compound & space group & case & functional & remark & top zone-centre optical mode [cm-1] & expt. \\
\hline
thorutite (thorium titanate) & - & under uniaxial strain of +1% in the [001] direction & GGA-PBEsol & without LO-TO splitting & 741 & unstrained ThTi2O6 (brannerite (monoclinic), C2/m): highest zone-centre phonon 765 cm⁻¹ (ceramic, Raman spectroscopy) \\
W$_2$Si$_3$C$_5$ & R3m, no. 160 & - & PET-OMAD-S (machine-learned potential) & without LO-TO splitting & 834 & - \\